DFT results

When the (11-20) surface of CdZn2S2Te in P3m1 (4.1 Å film) is calculated with HISS, the calculated Eg (direct) is 3.650 eV.
When a nanosheet of GaInS2 in Cm, No. 8 (2L) is calculated with HSE03, the calculated Eg (direct) is 2.893 eV.
We ran rVV10 on Mo2SSe2Te in C2/m and found that its calculated Eg (direct) is 1.138 eV.
When a (0 1 0)-oriented surface of double perovskite TaAlCa2O6 (d_slab = 10.8 Å) is calculated with mTASK, the calculated Eg (direct) is 4.662 eV.
When a (1 0 0)-oriented surface of Rb2Cs3I5 in C2/m, No. 12 (d_slab = 7.6 Å) is calculated with HISS, the calculated Eg (direct) is 3.916 eV.
We ran WC on BiInS3 in Pnma and found that its calculated Eg (direct) is 1.701 eV. In the lab, BiInS3 (Pnma) shows a band gap of 1.3 eV (film, 500 nm, optical absorption).
When a (11-20)-oriented surface of Zn2RbCsP2 in P-3m1, No. 164 (d_slab = 4.1 Å) is calculated with HISS, the calculated Eg (direct) is 1.992 eV.
We ran HSE12 on Zr2Y2O7 in C2/m, No. 12 and found that its calculated Eg (direct) is 6.535 eV.
When a nanosheet of TiP2O6F2 in P-3m1, No. 164 (3L) is calculated with HSE06+D3, the calculated Eg (direct) is 4.136 eV and the directional harmonic mean hole mass ⟨1/mh*⟩⁻¹ is 1.230 m₀.
When a nanosheet of Bi2ScSbSe6 in Cm, No. 8 (layer count 1) is calculated with HISS, the calculated Eg (direct) is 1.996 eV and the directional harmonic mean hole mass ⟨1/mh*⟩⁻¹ is 0.674 m₀.
We ran HSE06+D3 on a nanosheet of HgHI in P1, No. 1 (2L) and found that its calculated Eg (direct) is 2.560 eV and its directional harmonic mean hole mass ⟨1/mh*⟩⁻¹ is 3.408 m₀.
When RhGeTe in Pbca, No. 61 is calculated with HSE06, the calculated Eg (direct) is 0.842 eV.
We ran r2SCAN on the (010) surface of Bi2Te2Se in P21/m (6.5 Å film) (remark: doubtful: the cell's symmetry or starting geometry may have kept it from a lower structure) and found that its calculated Eg (direct) is 0.636 eV. When bulk Bi2Te2Se (kawazulite, rhombohedral tetradymite-type, R-3m) is measured, the band gap is 0.3 eV (single crystal, 295 K, infrared reflectance with Kramers-Kronig analysis).
When the (110) surface of CdHgSeTe in Pmc21 (7.7 Å film) is calculated with BEEF-vdW, the calculated Eg (direct) is 1.020 eV.
When Cs3H2F in I4/mmm, No. 139 is calculated with PBEsol, the calculated Eg (direct) is 2.441 eV.
We ran HSE06 on the (010) surface of Mg5SSe4 in Immm (10.8 Å film) and found that its calculated Eg (direct) is 3.228 eV.
When the (010) surface of In2AlAs2Sb in Cm (4.3 Å film) is calculated with HSE12, the calculated Eg (direct) is 2.437 eV.
When LaHBr2 in P63/mmc is calculated with HSEsol, the calculated Eg (direct) is 4.882 eV.
We ran HSE06 on the (11-20) surface of NaLi2LaP2 in P-3m1 (4.3 Å film) and found that its calculated Eg (direct) is 1.969 eV.
When the (100) surface of Cd5S2Te3 in Imm2 (4.4 Å film) is calculated with PBEsol, the calculated Eg (direct) is 2.071 eV.
When a film, in (100) orientation, of Rb2PBr5 (≈12-Å-thick layer with the outermost Br substituted by Cl, indices in the ordered crystal's lattice basis) is calculated with HSE12s, the calculated Eg (direct) is 3.125 eV.
When a (1 1 0)-oriented surface of fergusonite NbLuO4 (d_slab = 14.0 Å) is calculated with r2SCAN, the calculated Eg (direct) is 3.960 eV.
We ran HSE06 on Al5P2AsSb2 in Imm2, No. 44 and found that its calculated Eg (direct) is 1.322 eV and its directional harmonic mean hole mass ⟨1/mh*⟩⁻¹ is 0.317 m₀.
When a (11-20)-oriented surface of CuLuO2 in R-3m, No. 166 (d_slab = 6.8 Å) is calculated with HSE06, the calculated Eg (direct) is 3.312 eV.
We ran r2SCAN+SOC on a (0 1 0)-oriented surface of PdScP in Pnma, No. 62 (d_slab = 7.6 Å) and found that its calculated Eg (direct) is 0.457 eV.
We ran HSE12 on SnGaBa2As in P2_1/m, No. 11 and found that its calculated Eg (direct) is 0.776 eV and its directional harmonic mean hole mass ⟨1/mh*⟩⁻¹ is 0.186 m₀.
When Hg2SiS4 in I-42m, No. 121 is calculated with PBEsol, the calculated Eg (direct) is 1.349 eV.
When the (10-10) surface of KSrSb in P63/mmc (10.0 Å film) is calculated with mTASK, the calculated Eg (direct) is 2.179 eV.
When a nanosheet of Ta3TeI7 in P6_3mc, No. 186 (2L) is calculated with LDA (remark: doubtful: the gap is so narrow that the bands may be crossed or inverted), the calculated Eg (direct) is 0.102 eV.
We ran HSE06+D3 on a nanosheet of HgTeCl in P-1, No. 2 (3L) and found that its calculated Eg (direct) is 1.621 eV.
We ran PBEsol on a (10-10)-oriented surface of AuAg3Se2 in R32, No. 155 (d_slab = 6.3 Å) and found that its calculated Eg (direct) is 1.128 eV. In experiments on bulk AuAg3Se2 (I4132), the band gap is 0.9 eV (powder, diffuse reflectance).
We ran HISS on the (11-20) surface of SrCaNI in R-3m (3.9 Å film) and found that its calculated Eg (direct) is 2.226 eV.